Simulation summary

| Crystal | Space group | System | Method | Remark | Result | experiment |
|---|---|---|---|---|---|---|
| Sn3ZrSr4O12 | P4/m, tetragonal | - | SevenNet-0+D3(BJ) (machine-learned potential) | - | heat of formation -2.64 eV per atom | - |
| AlB2N3 | Cmc21, orthorhombic | - | PBE+D3(BJ) | - | calculated widest band gap in the vicinity of the Fermi level 4.256 eV; calculated energy gap between occupied and unoccupied states 4.256 eV | - |
| Zn3CdO4 | P3m1, trigonal | neutral zinc vacancy defect (site 1 of 3), 32-atom simulation cell | PBE | doubtful: the moment doesn't fit the electron count, so bands are partly filled on this k-mesh | calculated widest band gap in the vicinity of the Fermi level 0.461 eV; calculated energy gap between occupied and unoccupied states 0.000 eV | Zn3CdO4 (alloy, P63mc): band gap 2.46 eV (film, near-band-edge luminescence) |
| PtCuAl4 | I422 | neutral Al-on-Cu antisite, 24-atom cell, from the pure elements | PET-OMAD-S (machine-learned potential) | - | E_form 0.57 eV | - |
| AlGaAs2 | Pmc21, orthorhombic | neutral aluminum vacancy defect, 32-site supercell, all Δμ = 0 relative to the elemental phases | PBE | - | E_form 3.73 eV | - |
| CeTh2O6 | Immm, orthorhombic | (001) face, d_slab = 5.8 Å | r2SCAN+D4 | - | calculated E_g^dir 1.779 eV | - |
| MgO | Fm-3m | (110) surface, 22.3 Å film | PBE | - | calculated E_g^dir 2.208 eV | bulk MgO (Fm-3m): band gap 7.8 eV (direct) |
| CrTiC2 | R-3m, rhombohedral | - | PBEsol | - | heat of formation -0.45 eV per atom | - |
| cubic BTO | - | - | PBEsol | - | volume 12.5 Å³ per atom | volume 13.14 Å³/atom (298 K, diffraction) |
| indium monoselenide | R3m, rhombohedral | ultrathin sheet, layer count 2 | HSE03 | - | calculated E_g^dir 1.700 eV | bulk InSe (rhombohedral, R3m): smallest direct gap 1.35 eV |
| HfSiC2 | Cm, monoclinic | aluminum replacing silicon (site 1 of 4), 1 out of 12 | PET-OMAD-S (machine-learned potential) | - | substitution energy E_sub 0.67 eV | - |
| monoclinic sodium hydroxide | P21/m, monoclinic | - | PBEsol | - | heat of formation -1.37 eV per atom | NaOH (Cmcm): formation enthalpy -427 kJ/mol (298 K) |